A (010)-oriented film of Ba1 S2 Sn1 (~12 Å thick, outermost Ba replaced by Pb) was studied in HSE06@PBE, where its electron affinity (EA) equals 2.89 eV.

K4Sb2O5 (space group Amm2) was studied in revPBE+D3(BJ), where its computed bandgap energy equals 0.00 eV.

A sheet of CdCl2 was studied in HSE06@PBE, where its computed largest energy gap near the Fermi level equals 5.289 eV and its computed energy of the lowest unoccupied state relative to the highest occupied state equals 5.289 eV.

Within HSE06@PBE, Ge2 O8 Si1 Sn1 (space group Imm2, no. 44) is found to have a computed bandgap energy of 3.62 eV.

The (11-20) surface of millerite (NiS) (space group R3m) (14.1 Å film) was studied in DFT (PBEsol), where its surface energy equals 0.81 J/m^2.

Within PBE+D3(BJ), S1 Se3 W2 (space group C2/m, no. 12) is found to have a directional harmonic mean hole mass ⟨1/m_h*⟩⁻¹ of 0.810 m0.

the baddeleyite-type TiO2 (100) surface (d_slab = 4.7 Å) was studied in DFT (PBEsol), where its ionisation energy equals 7.65 eV. In the lab, TiO2 (anatase, I41/amd) shows an ionisation energy of 7.3 eV (valence band maximum relative to vacuum).

the C2 Nb1 Ta1 (11-20) surface (space group P-6m2, no. 187) (d_slab = 9.1 Å) was studied in DFT (PBE) (remark: doubtful: it includes the strain energy of another functional's geometry), where its surface energy equals 2.65 J/m^2.

A (110)-oriented film of Co1 Ti1 (~8 Å thick, outermost Ti replaced by Pt) was studied in revPBE, where its work function Φ equals 4.74 eV.

Within r²SCAN+rVV10, Lu1 Mg2 Y3 (space group C2, no. 5) (remark: doubtful: it includes the strain energy of another functional's geometry) is found to have a mixing enthalpy with respect to R32 MgY2 and R32 MgLu2 of -3.297 meV per atom.

Within DFT (PBE), O substituting for N (site 1 of 2) in orthorhombic MgSiN2 (space group Pna21) (1 in 16) is found to have a computed largest energy gap near the Fermi level of 3.770 eV and a computed energy of the lowest unoccupied state relative to the highest occupied state of 0.000 eV. Experimentally, undoped MgSiN2 (wurtzite-type superstructure, orthorhombic, Pna21) has a band gap of 5.6 eV (powder, X-ray absorption and emission spectroscopy).

Within DFT (PBE), the Si1 Te1 Zr1 (100) surface (space group P4/nmm, no. 129) (d_slab = 7.4 Å) (remark: doubtful: it includes the strain energy of another functional's geometry) is found to have a surface energy of 1.40 J/m^2.

Within DFT (PBEsol), the neutral Si vacancy in Ge2 Si1 Sn1 (space group P-4m2, no. 115) (cell size N_atoms = 32) is found to have an average displacement of first-nearest-neighbor atoms away from the defect site of -0.409 Å and a max. displacement of host atoms of 0.455 Å.

Within DFT (PBE), a neutral Ni vacancy in ScNi2Si2 (space group I4/mmm) (25-atom cell) (remark: doubtful: the average over energy may be far from the value at the Fermi level itself, and can even change the other way) is found to have a D(E) averaged from about 0.4 eV below to about 0.4 eV above E_F of 0.613 states/eV per atom.

Within r2SCAN meta-GGA, WMo2CrN4 (space group P-3m1) is found to have a computed bandgap energy of 0.00 eV.

the Ni1 Pd1 Si2 (100) surface (space group Pmn21, no. 31) (d_slab = 10.2 Å) was studied in DFT (PBE) (remark: doubtful: it includes the strain energy of another functional's geometry), where its surface energy equals 1.68 J/m^2.

Within DFT (PBE), a nanosheet of I6 Mg1 Sn1 is found to have an ionisation energy of 6.42 eV.

Within DFT (PBEsol), NaLiTaNbO6 (space group R3) (remark: doubtful) is found to have a directional harmonic mean hole mass ⟨1/m_h*⟩⁻¹ of 2.314 m0.

A neutral O self-interstitial in Li2 Nb1 O6 Ta1 (space group R3, no. 146) (supercell size: 40 atoms, reference: pure elements) was studied in MACE-MPA-0 (machine-learned potential), where its E_form equals 1.73 eV.

Within DFT (PBE), S on the N site in rock salt ScN (space group Fm-3m, no. 225) (12.5% S doping) is found to have an a of 4.603 Å, a doped-site bond distance d_avg, averaged over the 6 nearest neighbours of 2.411 Å and a ΔV_atom/V_atom of 6.204 %.

Within DFT-LDA, a nanosheet of Janus SnSSe (space group P3m1, no. 156) (4-layer) (remark: doubtful) is found to have an electron affinity (EA) of 5.40 eV.

Within DFT (PBEsol), the hexagonal close-packed Rh (0001) surface (d_slab = 8.8 Å) is found to have a computed bandgap energy of 0.00 eV. Measurements on bulk Rh (phase not stated) find a band gap of 0 eV (a metal, no gap).

Within HSE03, Ge1 O4 Si1 (space group Cc, no. 9) is found to have a computed largest energy gap near the Fermi level of 5.784 eV and a computed energy of the lowest unoccupied state relative to the highest occupied state of 5.784 eV.

Within PET-OMAD-S+D3(BJ) (machine-learned potential), In5P4Sb (space group R3m) is found to have a lowest optical phonon frequency at Γ (imaginary shown as negative) of 18.11 cm^-1.